{"compound": "NbW3CrN5", "space_group": "#156", "system": "-1% equibiaxial strain in (0001)", "method": "GGA-PBEsol", "remark": "doubtful", "highest spin moment of any atom [μ_B]": 0.474}
{"compound": "KGd3F10", "space_group": "Fm-3m", "method": "PBE+U", "highest spin moment of any atom [μ_B]": 6.840}
{"compound": "Li5FeTi6O16", "space_group": "#6", "method": "PBE+U", "highest spin moment of any atom [μ_B]": 4.240}
{"compound": "ordered Cr2S1.5Se1.5", "space_group": "#146", "system": "uniaxially strained by +1.6% along [0001]", "method": "GGA-PBEsol", "highest spin moment of any atom [μ_B]": 2.592, "E_strain [meV per atom]": 0.923, "uniaxial stress (tension positive) [GPa]": 1.171}
{"compound": "CsLuMn2O6", "space_group": "P-6m2", "system": "at 3 GPa", "method": "SCAN", "highest spin moment of any atom [μ_B]": 2.680}
{"compound": "Pb2FeNbO6", "space_group": "#25", "system": "FM ordering", "method": "PBE+U", "highest spin moment of any atom [μ_B]": 4.190, "measured": "PbFe0.5Nb0.5O3 (alloy, rhombohedral perovskite, R3): ordered moment = 2.55 μB (polycrystal, for Fe, 4.2 K, neutron diffraction)"}
{"compound": "europium iron arsenide", "space_group": "#139", "method": "PW91", "highest spin moment of any atom [μ_B]": 6.659, "measured": "ordered moment = 6.8 μB (for Eu, in the orthorhombic phase that it takes on cooling)"}
{"compound": "K2LaV2O7", "space_group": "P21/m", "method": "PBE+U", "highest spin moment of any atom [μ_B]": 0.990}
{"compound": "Ba3VO5", "space_group": "#140", "method": "DFT-LDA", "highest spin moment of any atom [μ_B]": 0.553}
{"compound": "Cd2CrMnO5", "space_group": "Ima2", "method": "r²SCAN", "highest spin moment of any atom [μ_B]": 4.000}
{"compound": "YCo4C", "space_group": "#191", "method": "GGA-PBE", "highest spin moment of any atom [μ_B]": 1.640}
{"compound": "lanthanum titanium trioxide", "space_group": "#164", "system": "P = 5 GPa", "method": "GGA-PBE", "highest spin moment of any atom [μ_B]": 0.879, "measured": "LaTiO3 (orthorhombic, Pnma) at ambient pressure: ordered moment = 0.46 μB (for Ti)"}
{"compound": "silver chromite", "space_group": "#10", "method": "PBEsol+U", "highest spin moment of any atom [μ_B]": 2.919}
{"compound": "vanadium disulfide", "system": "nanosheet", "method": "HSE", "highest spin moment of any atom [μ_B]": 1.134}
{"compound": "Na5CoSO2", "space_group": "#123", "system": "-1% equibiaxial strain in (001)", "method": "vdW-DF-cx", "highest spin moment of any atom [μ_B]": 1.701}
{"compound": "BaCaMn2O6", "space_group": "#123", "system": "+1.5% equibiaxial strain in (001), other strain components zero", "method": "GGA-PBE", "remark": "not the ground state", "highest spin moment of any atom [μ_B]": 2.474, "E_strain [meV per atom]": 5.820, "mean in-plane normal stress in the tension-positive convention [GPa]": 5.106}
{"compound": "HfWTi2O8", "space_group": "#44", "system": "uniaxially strained by -0.8% along [010]", "method": "GGA-PBEsol", "highest spin moment of any atom [μ_B]": 0.398, "E_strain [meV per atom]": 0.891, "uniaxial stress (tension positive) [GPa]": -2.957}
{"compound": "LuCoSi2O7", "space_group": "Cmme", "method": "PBE+U", "highest spin moment of any atom [μ_B]": 1.950}
{"compound": "EuRuIrP2", "space_group": "P3221", "method": "PBE+U", "highest spin moment of any atom [μ_B]": 6.690}
{"compound": "Sr4Mn2TlO9", "space_group": "#42", "method": "PBE+U", "highest spin moment of any atom [μ_B]": 3.540}
{"compound": "Ca3MnRhO6", "space_group": "#15", "method": "r²SCAN", "highest spin moment of any atom [μ_B]": 3.730}
{"compound": "LaSVO6", "space_group": "#15", "method": "PBE+U", "highest spin moment of any atom [μ_B]": 1.850}
{"compound": "SrFe2Ge2O8", "space_group": "#147", "method": "PBE+U", "highest spin moment of any atom [μ_B]": 4.240}
{"compound": "KNa3NiO3", "space_group": "#9", "method": "r²SCAN", "highest spin moment of any atom [μ_B]": 1.450}
{"compound": "NaLiCr2F8", "space_group": "#71", "system": "+2.4% equibiaxial strain in (100)", "method": "r2SCAN+rVV10", "highest spin moment of any atom [μ_B]": 2.374}
{"compound": "lithium cobalt phosphate", "space_group": "#148", "method": "revPBE", "highest spin moment of any atom [μ_B]": 2.354, "measured": "LiCoPO4 (Pnma): ordered moment = 3.54 μB (for Co, at a low temperature, by neutron diffraction, on a single crystal)"}
{"compound": "KMn3TaO9", "space_group": "#31", "method": "PBE+U", "highest spin moment of any atom [μ_B]": 3.340}
{"compound": "Eu2Au6Al3", "space_group": "R-3c", "method": "PBE+U", "highest spin moment of any atom [μ_B]": 6.730}
{"compound": "siderite (FeCO3)", "space_group": "R-3c", "method": "GGA-PBE", "remark": "not the ground state", "highest spin moment of any atom [μ_B]": 3.717, "measured": "ordered moment = 5 μB (calcite type, for Fe, neutron diffraction)"}
{"compound": "Ba4SrMn5O15", "space_group": "#123", "method": "PBE+U", "highest spin moment of any atom [μ_B]": 3.700}
{"compound": "Cr2PbGeI2", "system": "nanosheet", "method": "GGA-PBEsol", "highest spin moment of any atom [μ_B]": 3.628}
{"compound": "Cd3CoS4", "space_group": "#38", "method": "GGA-PBE", "highest spin moment of any atom [μ_B]": 2.341}